{"formula": "Zr3Mg", "sg": "Pmmm", "xc": "DFT-HSE06", "calculated energy gap [eV]": 0.00}
{"formula": "Ti2ZrC3", "sg": "Immm", "case": "on the lattice of Ti2VC3", "xc": "DFT-HSE06", "calculated energy gap [eV]": 0.00}
{"formula": "BaLiSn", "sg": "P6_3/mmc", "xc": "HSEsol+SOC", "calculated energy gap [eV]": 0.00}
{"formula": "Ta3NbRu2", "sg": "Amm2", "xc": "DFT-PBEsol", "calculated energy gap [eV]": 0.00}
{"formula": "SrSnSe2", "sg": "R-3m", "xc": "r2SCAN0", "calculated energy gap [eV]": 2.38}
{"formula": "HfS2", "sg": "P63mc", "xc": "DFT-HSE06", "calculated energy gap [eV]": 1.93, "lab value": "HfS2 (P-3m1): band gap 1.7 eV"}
{"formula": "SnSSe", "sg": "I212121", "xc": "DFT-HSE06", "calculated energy gap [eV]": 2.70, "lab value": "SnSSe (alloy, P-3m1): band gap 1.59 eV (nanostructure, diffuse reflectance)"}
{"formula": "SrPdAuSi2", "sg": "I-4m2", "case": "under uniaxial strain of -1.2% in the [110] direction", "xc": "DFT-PBEsol", "calculated energy gap [eV]": 0.00}